Simulation summary

- Ga1 Ti3 (space group I4/mmm): DFT (r2SCAN) volume per atom 16.4 A^3/atom [experiment: Ga1 Ti3 (P63/mmc): volume = 16.54 Å³/atom (diffraction)]
- C12H13NO6 (space group P-1): r2SCAN+rVV10 volume per atom 8.8 A^3/atom
- Fe1 Ni3 (space group Pmmn): DFT (r2SCAN) volume per atom 10.8 A^3/atom [experiment: Fe1 Ni3 (Pm-3m): volume = 11.14 Å³/atom (diffraction)]
- Al1 Au2 Ga1 (space group R3m): DFT (r2SCAN) volume per atom 18.1 A^3/atom
- Au8 Ca3 Sn1 (space group R3m): DFT (r2SCAN) volume per atom 21.0 A^3/atom
- TiRhCu (space group I4mm): DFT (r2SCAN) volume per atom 13.8 A^3/atom
- TmMoO4Cl (space group C2/m): DFT (r2SCAN) volume per atom 16.6 A^3/atom
- Sr2Cu6Sb5 (space group I4/mmm): DFT (r2SCAN) volume per atom 21.7 A^3/atom